Computed values

In the lab, unstrained MnB2 (P6/mmm) shows an ordered moment of 2.6 μB (for Mn, by neutron diffraction). Calculations on the manganese boride MnB₂ [P6/mmm] (under biaxial strain of +1.6% in the (0001) plane, other dimensions fixed) with r2SCAN yield an average DOS within approximately ±0.4 eV of the Fermi level of 0.136 states/eV per atom and a largest on-site spin moment of 2.905 μ_B. With AM05, we obtain for the lithium cesium bromide LiCsBr₂ [P4/mmm] a calculated minimum direct band gap of 3.274 eV. Calculations on CsBiO3 [Pm-3m] with PW91 yield an average volume per atom of 17.3 Å3/atom. With PBE+D3, we obtain for Na3OBr [Pm-3m] an average volume per atom of 19.0 Å3/atom. With PBE, we obtain for the magnesium zinc tungsten oxide MgZnW₂O₈ [P2] (+2% isotropic strain within the (001) plane) an average volume per atom of 11.7 Å3/atom. Calculations on SiGe [Imm2] with HSE06 yield a calculated minimum direct band gap of 1.027 eV. Calculations on the magnesium cadmium zinc selenide Mg₂CdZn₃Se₆ [P3m1] (+1% isotropic strain within the (112̄0) plane) with mBJ yield an electron effective mass of 0.23 m_0. Calculations on intermetallic MnFe₂Co₄Ni₅ [Pmmm] (at p = 12 GPa) with MACE-MPA-0 (machine-learned potential) yield an average volume per atom of 10.6 Å3/atom.